We ran r2SCAN+rVV10 on InHF2 (Pnma) and found that its E_form is -1.78 eV atom⁻¹.

When Ni2Pt3Ag2 intermetallic (I4/mmm) is calculated with r²SCAN, the K_0 is 181 GPa.

When TiMo2 intermetallic (Cmmm) is calculated with r²SCAN, the E_form is -0.07 eV atom⁻¹.

We ran r2SCAN+rVV10 on KSc27As24Te6 (P31m) and found that its ⟨γ⟩_Wulff is 0.45 J/m2, its Wulff area fraction of the main facet family is 60 %, its flatness of the minimum-surface-energy crystal shape is 3.66, its degree of elongation of the equilibrium particle shape is 1 and its E_form (5 nm NP) is -1.420 eV atom⁻¹.

When LiCuP6O16 (P1) is calculated with r2SCAN+rVV10, the total magnetic moment per atom is 0.00 Bohr magnetons per atom.

When the (0001) face of Cs3BO3 (R-3c) is calculated with G₀W₀@r2SCAN, with the vacuum from r2SCAN, the G0W0 ionization potential of the most stable surface is 2.81 eV and the depth of the G0W0 quasiparticle conduction band edge below the vacuum level is -0.94 eV.

We ran r2SCAN+rVV10 on Mg3As2 (Ia-3) and found that its total magnetic moment per atom is 0.00 Bohr magnetons per atom.

When Y4ZrNi25 intermetallic (Cmmm) is calculated with r²SCAN, the root-mean-square Fermi speed ⟨v_F²⟩^(1/2) is 2.99 10⁵ m/s, the plasma frequency for light polarized along a is 3.62 eV, the plasma frequency along the b axis is 3.04 eV and the ħω_p,c is 4.06 eV.

As measured, Li2ZrO3 (C2/c) has a smallest direct gap of 5.5 eV (powder, UV-vis diffuse reflectance). We ran HSE on the lithium zirconium oxide Li2ZrO3 (Cmcm) and found that its calculated E_gap is 4.57 eV.

When In7Te8Cl5 (P321) is calculated with HSE, the calculated E_gap is 1.62 eV.

When Y3AlO6 (R-3) is calculated with r²SCAN, the total magnetic moment per atom is 0.00 Bohr magnetons per atom.

When Zr2MoAl3 intermetallic (P4/mmm) is calculated with r²SCAN, the mean atomic volume is 17.8 Å3/atom.

In the lab, RbAuO2 (Cmcm) shows a density of 6.2 g/cm³ (KCuO2 type, X-ray diffraction). When RbAuO2 (Cmcm) is calculated with r²SCAN, the density ρ is 6.03 g/cm3, the energy relative to competing phases is -116 meV/atom and the cohesive energy of the solid is 3.35 eV atom⁻¹.

When the cesium thallium telluride CsTlTe2 (I4/mcm) is calculated with r2SCAN+rVV10, the K_0 is 18 GPa.

When ordered AgAlTe0.5Se1.5 (C2) is calculated with HSE, the calculated E_gap is 2.20 eV.

When the (001) surface of Ta2NbHg (P4/nmm) (sites: 1) is calculated with RPA, on RPBE's structures, the H adsorption energy (RPA) is 0.10 eV.

When the (11-20) surface of Cd5Te4Se (P3m1) is calculated with r2SCAN+rVV10, the surface energy σ is 0.33 J/m2.

We ran HSE on Li18CaMg2Hf6Zr6N24 (P-3m1) and found that its calculated fundamental gap including spin–orbit effects is 2.09 eV.

When SmSe2S (Cmcm) is calculated with HSE (remark: 4f levels left out), the calculated E_gap is 0.00 eV.

When the molybdenum selenide Mo24Se31 (P-1) is calculated with r²SCAN, the mean atomic volume is 21.9 Å3/atom.

We ran r²SCAN on a neutral gallium vacancy in manganese gallium nitride MnGaN2 (I-42d) (Ga-rich) and found that its formation enthalpy is 3.25 eV.

We ran r²SCAN on the (023) surface of NbMoN3 (Cmcm) and found that its surface energy σ is 1.31 J/m2.

When the calcium lutetium copper sulfide CaLuCuS3 (Pnma) is calculated with HSE, the calculated E_gap is 2.27 eV.

When the yttrium magnesium nickel oxide Y2MgNiO6 (P21/c) is calculated with r²SCAN, the mean atomic volume is 10.7 Å3/atom.

We ran r2SCAN+U+rVV10 on Ca7MnTaW7O32 (P1) and found that its shear modulus of elasticity is 30 GPa and its Young's modulus is 79 GPa.

We ran r²SCAN on the tungsten rhenium aluminum silicide W8ReAl2Si6 (I4mm) and found that its shear modulus of elasticity is 169 GPa and its Young's modulus is 415 GPa.

When LaAg5 (P6/mmm) is calculated with LDA, the K_0 is 106 GPa.

We ran HSE on Rb2As2P (Fmmm) and found that its calculated smallest valence-to-conduction band separation at the same k-point is 1.02 eV and its calculated fundamental gap including spin–orbit effects is 1.02 eV.

When the (110) face of yttrium nickel oxide Y2Ni2O7 (Fd-3m) (no spin) is calculated with r²SCAN, the ionization potential is 5.73 eV.

When Tb6ScMg22 (Fm-3m) is calculated with r²SCAN, the mean atomic volume is 25.0 Å3/atom.

We ran r²SCAN on La5O5(O2)3 (Cm) and found that its shear modulus of elasticity is 36 GPa and its Young's modulus is 97 GPa.

In experiments on VF4 (P21/c), the volume is 12.83 Å³/atom (diffraction). We ran r2SCAN+U+rVV10 on the vanadium fluoride VF4 (C2/c) and found that its mean atomic volume is 13.1 Å3/atom.